crystal & space group & system & experiment & theory & remark & average volume per atom [Å³/atom] \\
\hline
Sr2Ru4CuSb3 & P-4m2 & - & - & DFT (r2SCAN) & - & 21.0 \\
LaCu2AsP & Cmmm & - & - & PET-OMat-S (machine-learned potential) & - & 18.0 \\
C4H4TlI3N2 & P-1 & -0.75% uniaxial strain along [010] & - & r²SCAN+D3(BJ) & - & 20.7 \\
Pd3PtCu4 & Im-3m & - & - & EAM (force field) & - & 13.3 \\
TeSe & P1 & +0.5% uniaxial strain along [100] & - & HSE06+D3 & - & 31.6 \\
ordered SrTe0.25Se0.75 & I4/mmm & - & - & DFT (PBEsol) & - & 31.4 \\
Li2SrGeSe4 & I-42m & - & - & DFT (LDA) & - & 22.7 \\
Ta2Nb2Ru5Co & P-1 & - & - & DFT (PBEsol) & doubtful: it relaxed to a cell whose proportions differ from the given one's by over 8% & 14.8 \\
CoAl6Ge2 & P-62m & P-62m order with 50% unlike pairs & - & MACE-MPA-0 (machine-learned potential) & - & 16.1 \\
ZrMoSn2S8 & C2/m & +2.4% uniaxial strain along [100] & - & DFT (r2SCAN) & - & 23.6 \\
Sc3RhCo2 & I4/mmm & at 1.5 GPa & - & DFT (r2SCAN) & - & 15.8 \\
Sc2FeVO6 & R3 & - & - & DFT (r2SCAN) & - & 10.8 \\
YTaGe & P4/nmm & - & - & DFT (PBEsol) & - & 20.5 \\
BiSb3S3Te3 & Imm2 & at 4 GPa & - & MACE-MPA-0 (machine-learned potential) & - & 26.4 \\
Zr3Sc3Rh4In6 & Amm2 & at 8 GPa & - & SCAN+rVV10 & - & 18.4 \\
ZrVCu2Ga4 & P4mm & -3% uniaxial strain along [100] & - & PET-OMat-S (machine-learned potential) & - & 15.5 \\
Na2AgPS4 & I-4 & - & - & hybrid DFT (HSE06) & - & 22.5 \\
TiGeO4 & P-4m2 & - & - & PET-OMat-S (machine-learned potential) & - & 10.3 \\
NbCo4Pt & F-43m & - & - & DFT (LDA) & - & 11.7 \\
SrCa4Bi2O2 & Pmm2 & - & - & DFT (r2SCAN) & - & 25.2 \\
LaAg2Ga2 & I4/mmm & - & - & DFT (r2SCAN) & - & 21.1 \\
γ-manganese sulfide & P63mc & at 1 GPa & MnS (F-43m) at ambient pressure: volume 21.95 Å³/atom (diffraction) & DFT (r2SCAN) & not the ground state & 22.2 \\
MoPt & Pmma & - & - & EAM (force field) & - & 16.0 \\
InSb4Al2N7 & R3m & - & - & PET-OMAD-S (machine-learned potential) & - & 15.9 \\
AgH2OCl & Pmma & +2% biaxial strain in the (001) plane & - & PET-MAD-S 1.6 (machine-learned potential) & - & 14.4 \\
TiNiAl4 & F222 & - & - & r²SCAN+rVV10 & - & 14.7 \\
BTe & P-3m1 & - & - & rev-vdW-DF2 & - & 21.1 \\
NbCo6Ti5 & Cmmm & at 2 GPa & - & DFT (r2SCAN) & - & 13.4 \\
CaCuO2 & Cmmm & -3% biaxial strain in the (010) plane & - & hybrid DFT (HSE06) & - & 11.2 \\
CuAg3Hg2Si2S8 & P1 & at 1.5 GPa & - & PET-MAD-S 1.6 (machine-learned potential) & - & 21.1 \\
Cd4SeSPo2 & C2 & - & - & PET-MAD-S 1.6 (machine-learned potential) & - & 32.1 \\
Fe3CoPd2Ni6 & P4mm & - & - & DFT (r2SCAN) & - & 11.7 \\